Calculated properties

OsPAs in Pmn21 was studied in GGA-PBE, where its lattice parameter along the a axis equals 2.996 angstrom, its b-axis lattice constant equals 5.310 angstrom and its c equals 6.089 angstrom. Within r²SCAN, C substituting for P in Na4HgP2 in R-3m (1 in 8) is found to have a lattice parameter along the a axis of 4.931 angstrom, a c of 25.21 angstrom, an average nearest-neighbor distance at the doped site of 2.077 angstrom and a volumetric strain based on volume per atom of -3.177 %. ZrC in R3m was studied in GGA-PBE, where its lattice parameter along the a axis equals 3.305 angstrom, its c equals 17.06 angstrom, its ρ equals 6.375 g cm⁻³, its average distance from each atom to its closest neighbor equals 2.354 angstrom and its shortest nearest-neighbor distance equals 2.322 angstrom. When ZrC (Fm-3m) is measured, the density is 6.7 g/cm³ (ceramic, bulk density). Within GGA-PBEsol, wurtzite AlN in P63mc is found to have a lattice parameter along the a axis of 3.113 angstrom and a c of 4.982 angstrom. As measured, it has a = 3.112, c = 4.982 Å (300 K). Within GGA-PBE, a P-for-Te substitution (PTe) (next to 3 Bi) in a sheet of GeBi2Te4 (substituted fraction x = 1/16) is found to have a lattice parameter along the a axis of 4.297 angstrom, a z_max − z_min of the atomic positions of 11.42 angstrom, an average bond length at the dopant site (3 nearest neighbors) of 2.729 angstrom and a change in the in-plane area per atom of -1.795 %. Nb2C in P-3m1 (with -1% equibiaxial strain applied parallel to (0001)) was studied in GGA-PBEsol, where its lattice parameter along the a axis equals 3.079 angstrom and its c equals 4.977 angstrom. Measurements on unstrained Nb2C (Mo2C type, P-3m1) find a = 3.122, c = 4.964 Å. Within r²SCAN, GaAlO3 in Cc is found to have a lattice parameter along the a axis of 9.835 angstrom, a b-axis lattice constant of 5.595 angstrom, a c of 5.001 angstrom, a ρ of 3.493 g cm⁻³, an average distance from each atom to its closest neighbor of 1.739 angstrom and a lattice angle β of the conventional cell of 90.89 °. Na2SiO3 in Cmc2_1 was studied in GGA-PBEsol, where its lattice parameter along the a axis equals 10.56 angstrom, its b-axis lattice constant equals 6.109 angstrom and its c equals 4.824 angstrom. In the lab, Na2SiO3 (Cmc21) shows a = 10.43, b = 6.02, c = 4.81 Å (diffraction, on the paper's own axes).